Fe2NF (P-4m2), at 5 GPa; LDA; calculated energy band gap: 0.00 eV
GeP2Te4 (I-4m2); PBEsol; average volume per atom: 25.4 Å³ per atom
ordered Hg0.5Zn0.5Te (R3m); Stillinger-Weber (force field); average volume per atom: 30.9 Å³ per atom
AlCuI3Br (Cm), at 0.5 GPa; PBE+D3(BJ) (remark: doubtful); minimum distance from Cu to its nearest neighbors: 2.663 Å
tungsten phosphide (P-6m2); PW91; average volume per atom: 14.7 Å³ per atom [expt.: WP (Pnma): volume 14.39 Å³/atom (diffraction)]
Li4C2N3F3 (P-62m); PET-MAD-S 1.6 (machine-learned potential) (remark: doubtful: it includes the strain energy of another functional's geometry); formation energy from the elements: -0.43 eV per atom
Ga6SbBi5 (Pmm2); r2SCAN; calculated energy band gap: 0.00 eV
NbTaLi16P8O (R3), +1.5% biaxial strain in the (0001) plane, other dimensions held; PBEsol (remark: doubtful: the k-points may have missed a band edge, or a crossing of bands); calculated energy band gap: 1.80 eV
B1 barium sulfide, +1% biaxial strain in the (001) plane; r2SCAN; calculated minimum direct band gap: 2.653 eV [expt.: unstrained BaS (NaCl structure, Fm-3m): smallest direct gap 3.94 eV (2 K, at X)]
K3Sb (P63/mmc); revPBE; calculated energy band gap: 0.49 eV [expt.: band gap 1.1 eV (hexagonal, n-type photocathode)]
NaCl-type cerium monosulfide; WC; calculated energy band gap: 0.00 eV [expt.: band gap 0 eV (cubic, metallic, no gap)]
Li3Zn (Fm-3m); PBEsol; calculated energy band gap: 0.00 eV